{"formula": "lacunar spinel GaNb4Se8", "case": "compare: mixture", "experiment": "volume = 21.76 Å³/atom (diffraction)", "xc": "RPBE", "volume in RPBE [Å³ per atom]": 23.20, "formation energy in RPBE [eV per atom]": -0.749, "largest moment on an atom in RPBE [μB]": 0.00}
{"formula": "KLiSO4", "sg": "No. 33", "case": "compare: mixture", "experiment": "KLiSO4 (P63): volume = 14.12 Å³/atom (diffraction)", "xc": "RPBE", "volume in RPBE [Å³ per atom]": 15.93, "formation energy in RPBE [eV per atom]": -1.759}